Formula, Symmetry, Case, Method, Result, measured
trigonal Co4Cu3, P3m1, "Ni_Co (site 8 of 8), Ni doping level: 4.17%", DFT (PBEsol), cell parameter a 2.471 Å; length of lattice vector c 28.57 Å; mean distance between the dopant and its 12 nearest neighbours 2.470 Å; relative change in volume per atom 0.072 %, -
wurtzite ZnSe, P63mc, "Mg substituting for Zn, 1 in 18", DFT (PBE), cell parameter a 4.062 Å; length of lattice vector c 6.667 Å; mean distance between the dopant and its 4 nearest neighbours 2.568 Å; relative change in volume per atom 0.785 %, -
monoclinic GaAlO3, -, "Mg_Ga, Mg doping level: 16.7%", DFT (PBE), cell parameter a 12.24 Å; b-axis lattice constant 2.996 Å; length of lattice vector c 5.793 Å; mean distance between the dopant and its 4 nearest neighbours 1.940 Å; relative change in volume per atom 0.886 %, -
Ge3Si3N8, R-3m, "Ga substituting for Si (6-fold site), 1 in 6", DFT (PBEsol), cell parameter a 5.699 Å; length of lattice vector c 13.89 Å; mean distance between the dopant and its 6 nearest neighbours 2.033 Å; relative change in volume per atom 1.984 %, -
orthorhombic BaI2, Pnma, -, DFT (PBEsol), cell parameter a 8.785 Å; b-axis lattice constant 5.244 Å; length of lattice vector c 10.61 Å; ρ 5.316 g/cc; nearest-neighbor distance averaged over all atoms 3.478 Å; shortest interatomic distance 3.418 Å, "a = 8.922, b = 5.304, c = 10.695 Å (quoted from Brackett et al., on the paper's own axes), density 5.15 g/cm³ (printed as specific gravity)"
B20 CoGe, P213, "Fe_Co, 1-in-16 replacement", DFT (PBE), cell parameter a 4.643 Å; mean distance between the dopant and its 13 nearest neighbours 2.660 Å; relative change in volume per atom 0.299 %, -
B1 InN, -, "O_N, O doping level: 12.5%", DFT (PBE), cell parameter a 4.743 Å; mean distance between the dopant and its 6 nearest neighbours 2.408 Å; relative change in volume per atom 2.250 %, -
hexagonal AlCu, P-6m2, -, DFT (PBE), cell parameter a 2.786 Å; length of lattice vector c 4.089 Å, -
hexagonal Ba3BAsO3, P63/mmc, "F_O, F doping level: 16.7%", DFT (PBE), cell parameter a 5.575 Å; length of lattice vector c 14.00 Å; ⟨dNN⟩ at the dopant site 1.505 Å; relative change in volume per atom 0.800 %, -
trigonal PbSiC2, P3m1, "N_C (next to 1 Si), N doping level: 6.25%", DFT (PBE), cell parameter a 3.407 Å; length of lattice vector c 11.47 Å; ⟨dNN⟩ at the dopant site 1.754 Å; relative change in volume per atom 0.018 %, -
tetragonal Hf2Ag, I4/mmm, -, DFT (PBEsol), cell parameter a 3.182 Å; length of lattice vector c 11.82 Å; ρ 12.90 g/cc; nearest-neighbor distance averaged over all atoms 2.972 Å; shortest interatomic distance 2.972 Å, -
zinc-blende MnN, -, "O_N, 1-in-16 replacement", DFT (PBEsol), cell parameter a 4.237 Å; mean distance between the dopant and its 4 nearest neighbours 1.949 Å; relative change in volume per atom 2.211 %, -
orthorhombic Pb2ScTaO6, Amm2, -, DFT (PBE), cell parameter a 8.184 Å; b-axis lattice constant 5.849 Å; length of lattice vector c 5.948 Å, -
alpha-MoTe2, -, -, rev-vdW-DF2, cell parameter a 3.534 Å; length of lattice vector c 14.05 Å, "a = 3.519, c = 13.964 Å (2H, slightly Te-deficient, MoTe2-x with x 0.01 to 0.1)"
VWN2, P-6m2, "O substituting for N, 5.56% O", DFT (PBE), cell parameter a 2.831 Å; length of lattice vector c 5.530 Å; mean distance between the dopant and its 6 nearest neighbours 2.177 Å; relative change in volume per atom 0.327 %, -
trigonal Ag5SnPbO6, P312, -, r2SCAN meta-GGA, cell parameter a 5.853 Å; length of lattice vector c 6.437 Å, -
monoclinic ZnTiAs2S8, C2, -, r²SCAN+D3(BJ), cell parameter a 10.93 Å; b-axis lattice constant 8.038 Å; length of lattice vector c 6.100 Å; conventional-cell β 90.85 °, -
rhombohedral ZnHgSSe, R3m, -, DFT (PBEsol), cell parameter a 4.072 Å; length of lattice vector c 19.95 Å; ρ 6.556 g/cc; nearest-neighbor distance averaged over all atoms 2.405 Å; shortest interatomic distance 2.307 Å, -
hexagonal TaNbC2, P-6m2, -, DFT (PBEsol), cell parameter a 3.025 Å; length of lattice vector c 5.710 Å; ρ 10.93 g/cc; nearest-neighbor distance averaged over all atoms 2.255 Å; shortest interatomic distance 2.254 Å, -
rhombohedral NbSiC2, R3m, -, r2SCAN meta-GGA, cell parameter a 3.201 Å; length of lattice vector c 16.62 Å; ρ 4.897 g/cc; nearest-neighbor distance averaged over all atoms 1.960 Å; shortest interatomic distance 1.923 Å, -
α-Ga4GeO8, -, "Al_Ga (6-fold site), 1-in-8 replacement", r2SCAN meta-GGA, cell parameter a 12.16 Å; b-axis lattice constant 2.997 Å; length of lattice vector c 9.388 Å; mean distance between the dopant and its 6 nearest neighbours 1.927 Å; relative change in volume per atom -1.499 %, -
monoclinic WMo2S2Se4, Cm, -, PBE+D3(BJ), cell parameter a 15.62 Å; b-axis lattice constant 3.243 Å; length of lattice vector c 7.278 Å; ρ 7.358 g/cc; nearest-neighbor distance averaged over all atoms 2.469 Å; conventional-cell β 112.4 °, -
trigonal WMoC2, P-3m1, "B_C, 1-in-18 replacement", DFT-LDA, cell parameter a 2.888 Å; length of lattice vector c 5.688 Å; mean distance between the dopant and its 6 nearest neighbours 2.221 Å; relative change in volume per atom 0.529 %, -
trigonal HfTi2N3, P-3m1, "O_N (next to 3 Hf and 3 Ti), 1-in-12 replacement", DFT (PBE), cell parameter a 3.097 Å; length of lattice vector c 7.494 Å; mean distance between the dopant and its 6 nearest neighbours 2.271 Å; relative change in volume per atom 0.289 %, -
AuBe5-type HfNi5, -, "Pt_Ni (6-fold site), 1-in-20 replacement", DFT (PBE), cell parameter a 6.728 Å; mean distance between the dopant and its 6 nearest neighbours 2.457 Å; relative change in volume per atom 2.252 %, -
hexagonal WMoRu6, P-6m2, -, DFT (PBEsol), cell parameter a 5.439 Å; length of lattice vector c 4.318 Å, -
rhombohedral SnSb2Se2Te2, R3m, -, r²SCAN+rVV10, cell parameter a 4.187 Å; length of lattice vector c 41.39 Å, -
HfTi5N6, P-1, -, r2SCAN meta-GGA, cell parameter a 3.037 Å; b-axis lattice constant 6.070 Å; length of lattice vector c 6.795 Å, -
LaLuO3, P3m1, "Sc substituting for Lu, 1 in 6", DFT (PBE), cell parameter a 3.756 Å; length of lattice vector c 5.998 Å; mean distance between the dopant and its 4 nearest neighbours 2.074 Å; relative change in volume per atom -0.407 %, -
rhombohedral Ge4Si, R-3m, "Al_Si, 1-in-14 replacement", r2SCAN meta-GGA, cell parameter a 3.975 Å; length of lattice vector c 48.78 Å; mean distance between the dopant and its 4 nearest neighbours 2.457 Å; relative change in volume per atom 0.294 %, -
cubic K2S, Fm-3m, "As_S, 1-in-8 replacement", DFT (PBE), cell parameter a 7.526 Å; mean distance between the dopant and its 8 nearest neighbours 3.357 Å; relative change in volume per atom 2.659 %, -
triclinic AlGe21Si2, P1, -, DFT (PBEsol), cell parameter a 7.991 Å; b-axis lattice constant 7.992 Å; length of lattice vector c 10.62 Å, -